{"compound": "Zr12O23", "space_group": "P1", "method": "DFT-r2SCAN", "heat of formation [eV/atom]": -3.66}
{"compound": "caesium hexafluorotantalate", "space_group": "R-3", "method": "DFT-r2SCAN", "magnetization M [μB per atom]": 0.00}
{"compound": "double perovskite La2CoTiO6", "method": "r2SCAN+U", "largest atomic magnetic moment [Bohr magnetons]": 2.61, "magnetization [T]": 0.00, "min(E_non-FM) − E_FM [meV per magnetic atom]": -4, "experimental value": "ordered moment 2.88 μB (for Co, 1.5 K, neutron powder diffraction)"}
{"compound": "Ba1 O6 Sb2 Sr1", "space_group": "R3", "method": "G₀W₀@r2SCAN (with r2SCAN's spin-orbit coupling added)", "calculated E_g^dir (G0W0+SOC) [eV]": 3.08, "smallest vertical gap minus band gap by single-shot GW including spin-orbit effects [eV]": 0.95}